VNb₂ (I4/mmm) / DFT (LDA) / DOS within ~0.2 eV of E_F: 1.589 states/eV per atom / avg. Fermi velocity v_F: 3.854 10⁵ m/s
As₂S₂Se (R3m), cell parameters taken from Sb₂S₂Se / r2SCAN+D3(BJ) / average nearest-neighbor distance: 2.655 Å / avg. NN distance at the As site (6 neighbors): 2.701 Å
SnGe9 (I-4m2) / MACE-MPA-0 (machine-learned potential) / compression modulus: 67 GPa
BaSr₃Pd (Pm3̄m) / PET-OMat-S (machine-learned potential) (remark: without LO-TO splitting) / highest Γ-point phonon frequency: 121 cm⁻¹
TaGe (I4₁md) / TM / DOS within ~0.2 eV of E_F: 0.854 states/eV per atom / avg. Fermi velocity v_F: 2.304 10⁵ m/s
MgZn₂Se₃ (P3m1) / DFT-PBEsol / lowest Γ-point phonon frequency excluding acoustic modes (imaginary reported as negative): 44.36 cm⁻¹ / mean clamped-ion dielectric constant: 6.472 / average lattice thermal conductivity at room temperature: 11.77 W m⁻¹ K⁻¹ / 300 K lattice thermal conductivity (LTC) transverse to the c axis: 12.50 W m⁻¹ K⁻¹ / lattice contribution to the c-axis thermal conductivity at room temperature: 10.30 W m⁻¹ K⁻¹ / average lattice thermal conductivity of the isotopically pure crystal at room temperature: 12.30 W m⁻¹ K⁻¹; vs measured: MgZn2Se3 (alloy, P63mc): thermal conductivity = 2.287 W/(m K) (295 K, photopyroelectric calorimetry)
LaRh₂Si₂C (I4/mmm) / DFT-PBEsol / formation enthalpy: -0.84 eV atom⁻¹
Na3As-type lithium phosphide, at 12 GPa / GW (G0W0@PBEsol) / theoretical VBM–CBM gap: 1.11 eV
KNa₂AuO₂ (Pnnm) / N12 / lowest Γ-point phonon frequency excluding acoustic modes (imaginary reported as negative): 56.62 cm⁻¹
BaPt3Ag2 (P6/mmm), on the lattice of BaPt3Cu2 / MACE-MPA-0 (machine-learned potential) (remark: without LO-TO splitting) / highest Γ-point phonon frequency: 283 cm⁻¹
CaEu₂La₃Zn₃In₃ (Imm2) / DFT-PBEsol / formation enthalpy: -0.39 eV atom⁻¹
BeSiB (F4̄3m) / AM05 / volume: 9.7 A^3/atom
TaCo₂Al (P4/mmm) / DFT-PBEsol / compression modulus: 217 GPa
Cd₂Zn₃S₂Se₃ (R3m), +2% (112̄0) biaxial strain, out-of-plane dimension fixed / Stillinger-Weber (force field) / lowest Γ-point phonon frequency excluding acoustic modes (imaginary reported as negative): 46.77 cm⁻¹
BiSbNb₂O₈ (I4̄) / hybrid DFT (HSE06) (remark: doubtful: it includes the strain energy of another functional's geometry) / enthalpy of mixing ΔH_mix from the I41/a end members BiNbO₄ and SbNbO₄: 2.127 meV per atom
Ge₄SSeTe₂ (R3m) / HISS / volume: 25.0 A^3/atom